First-principles data

| compound | symmetry | theory | V(300 K) from r2SCAN+U including phonons [Å³ per atom] | measured |
|---|---|---|---|---|
| tetragonal LiCuO$_{2}$ | I4$_{1}$/amd | r²SCAN+U, at 300 K with vibrations | 8.53 | - |
| orthorhombic MgFeTi$_{4}$O$_{10}$ | Amm2 | r²SCAN+U, at 300 K with vibrations | 11.63 | - |
| rhombohedral Be$_{2}$Fe$_{2}$GeSiO$_{8}$ | R3 | r²SCAN+U, at 300 K with vibrations | 11.22 | - |
| triclinic Li$_{5}$Cr$_{2}$V$_{5}$O$_{12}$ | P1 | r²SCAN+U, at 300 K with vibrations | 9.05 | - |
| orthorhombic Pt$_{2}$TiO$_{6}$ | Pnma | r²SCAN+U, at 300 K with vibrations | 11.69 | - |
| monoclinic Mg$_{9}$Fe$_{3}$Al$_{8}$Si$_{12}$O$_{48}$ | C2 | r²SCAN+U, at 300 K with vibrations | 9.57 | - |
| tetragonal TaMo$_{2}$B$_{3}$O$_{12}$ | I4$_{1}$/amd | r²SCAN+U, at 300 K with vibrations | 8.93 | - |
| stoppaniite (Be$_{3}$Fe$_{2}$Si$_{6}$O$_{18}$) | - | r²SCAN+U, at 300 K with vibrations | 12.24 | - |
| 9R-BaMnO$_{3}$ | R-3m | r²SCAN+U, at 300 K with vibrations | 13.16 | volume 12.93 Å³/atom (diffraction) |
| Ti3V2O9 | C2/c | r²SCAN+U, at 300 K with vibrations | 10.49 | - |
| pyroxmangite (MnSiO$_{3}$) | - | r²SCAN+U, at 300 K with vibrations | 11.71 | volume 11.60 Å³/atom (diffraction) |
| rhombohedral CaMn$_{4}$O$_{5}$ | R-3m | r²SCAN+U, at 300 K with vibrations | 11.64 | - |
| Zn5Be4Fe3Si6O24 | P1 | r²SCAN+U, at 300 K with vibrations | 11.24 | - |
| monoclinic Mg$_{3}$VO$_{4}$ | P2/c | r²SCAN+U, at 300 K with vibrations | 9.64 | - |
| tetragonal Pb$_{2}$MoO$_{4}$ | P-42$_{1}$c | r²SCAN+U, at 300 K with vibrations | 17.33 | - |